Calculated properties

When TiHf$_{2}$B$_{6}$ (P6/mmm, No. 191) is calculated with PET-OMAD-S (machine-learned potential), the volume is 9.3 Å³/atom. When ordered MgSe$_{0.25}$Te$_{0.75}$ (I$\bar{4}$2m, No. 121) is calculated with PET-OMat-S+D3(BJ) (machine-learned potential), the volume is 31.1 Å³/atom. When NiSn (P63/mmc) (+1.5% uniaxial strain along [0001], other dimensions held) is calculated with PBEsol, the lowest optical phonon at the zone centre (negative if imaginary) is 134.3 cm⁻¹. We ran r2SCAN on BaMgHfSe$_{4}$ (P4/nbm, No. 125) and found that its formation energy is -1.69 eV/atom. When InGaAlAs$_{3}$ (Cc, No. 9) (on the lattice of InGaAlP3) is calculated with vdW-DF-cx, the calculated smallest direct gap is 1.274 eV. When TaIrRhIn (I$\bar{4}$m2, No. 119) is calculated with r2SCAN, the formation energy is -0.51 eV/atom. We ran r²SCAN+rVV10 on Sc$_{3}$CoAl$_{3}$Ga$_{2}$ (P$\bar{6}$2m, No. 189) and found that its formation energy is -0.69 eV/atom. When CsBeBrCl$_{2}$ (Cc, No. 9) is calculated with r²SCANh, the calculated band gap is 6.49 eV. When hcp manganese (P6$_{3}$/mmc, No. 194) is calculated with r2SCAN, the density is 8.757 g/cm³, the mean distance to the nearest neighbour is 2.448 Å, the lattice constant a is 2.455 Å, the lattice constant c is 3.992 Å and the mean distance from the Mn site to its 12 nearest neighbours is 2.451 Å. In experiments on Mn (cubic allotrope), the density is 7.26 g/cm³. We ran PBEsol on AgInAt$_{4}$ (I$\bar{4}$, No. 82) (+0.8% biaxial strain in the (001) plane) and found that its volume is 42.8 Å³/atom. We ran mBEEF on Ba$_{2}$CaCdC$_{4}$O$_{12}$ (Pm, No. 6) and found that its calculated smallest direct gap is 4.199 eV. We ran PBEsol on Zn6SeSTe4 (I222) (remark: doubtful) and found that its hole mass (harmonic mean over directions) is 0.331 m_e. When Mg$_{2}$CdZn$_{3}$O$_{6}$ (P3m1, No. 156) is calculated with LDA, the calculated smallest direct gap is 1.371 eV. When HfZr$_{2}$C$_{2}$ (R$\bar{3}$m, No. 166) is calculated with rVV10, the density of states within about 0.2 eV of the Fermi level is 0.432 states/eV per atom. When B2 PdLi is calculated with LDA, the volume is 12.1 Å³/atom. Experiment gives it a volume of 13.31 Å³/atom (diffraction). When BaMgSF$_{2}$ (P4mm, No. 99) is calculated with MS2, the volume is 18.6 Å³/atom. We ran PBEsol on LaZn3Si (I4mm) and found that its volume is 18.2 Å³/atom. We ran HSE06 on titanium dioxide (Pnma, No. 62) and found that its calculated band gap is 4.07 eV. Experimentally, TiO2 (phase not stated) has a band gap of 3.2 eV (pure). We ran HSE06 on Pt (Fm-3m) (+1% biaxial strain in the (110) plane, other dimensions held) and found that its density of states within about 0.2 eV of the Fermi level is 1.451 states/eV per atom, its mean Fermi velocity is 4.910 10⁵ m/s, its energy relative to the unstrained cell is 5.065 meV/atom and its mean in-plane stress, positive in tension is 5.225 GPa. We ran PBEsol on 2H-silicon carbide (+0.8% uniaxial strain along [1-100]) (remark: without LO-TO splitting) and found that its highest zone-center phonon frequency is 825 cm-1. In the lab, unstrained SiC (3-layer polytype, F-43m) shows a highest zone-centre phonon of 795 cm⁻¹ (Raman). When ScIn2AlN4 (R3m) is calculated with PBEsol, the elastic constant C33 is 411.7 GPa, the elastic constant C44 is 108.8 GPa, the Poisson's ratio (Hill average) is 0.257, the longitudinal speed of sound in a polycrystal is 7.375 km/s, the transverse speed of sound in a polycrystal is 4.217 km/s and the elastic Debye temperature is 624.2 K. When SnMo$_{2}$S$_{5}$Se (Cm, No. 8) is calculated with rVV10, the shear modulus (Hill average) is 23.40 GPa, the Young's modulus (Hill average) is 59.06 GPa, the highest zone-centre vibration of the computed cell is 422.8 cm⁻¹ and the Poisson's ratio (Hill average) is 0.262. When PbGe$_{3}$Si (Imm2, No. 44) (+1.5% uniaxial strain along [010]) is calculated with r2SCAN, the longest distance from Ge to its first shell of neighbours is 2.682 Å and the mean transverse strain is -0.381 %. When TiSn$_{2}$O$_{6}$ (P$\bar{3}$1m, No. 162) is calculated with r²SCAN+rVV10, the formation energy is -2.28 eV/atom. We ran vdW-DF3-opt2 on Ca2MgSe3 (P-3m1) and found that its lowest optical phonon at the zone centre (negative if imaginary) is 91.04 cm⁻¹. When KTlSe$_{3}$ (Cmc2$_{1}$, No. 36) is calculated with PBEsol, the bulk modulus is 23 GPa. When Ti4N (Pm-3m) is calculated with r2SCAN, the formation energy is -0.84 eV/atom. When HfZr3Pd2 (P4mm) (at 2 GPa) is calculated with r2SCAN, the change in volume is -1.475 %. We ran HSE06 on LaSiAl$_{3}$ (I4mm, No. 107) and found that its calculated band gap is 0.00 eV. We ran CHGNet 0.3.0 (machine-learned potential) on CaCoCu2O4 (P4/mmm) and found that its lowest optical phonon at the zone centre (negative if imaginary) is -116.4 cm⁻¹. We ran WC on zirconium monotelluride (P$\bar{6}$m2, No. 187) (+1.5% uniaxial strain along [11-20]) and found that its volume is 24.0 Å³/atom. As measured, unstrained ZrTe (P-6m2) has a volume of 23.68 Å³/atom (diffraction). When SnZr$_{3}$SSe$_{7}$ (P3m1, No. 156) is calculated with LDA, the formation energy is -1.15 eV/atom.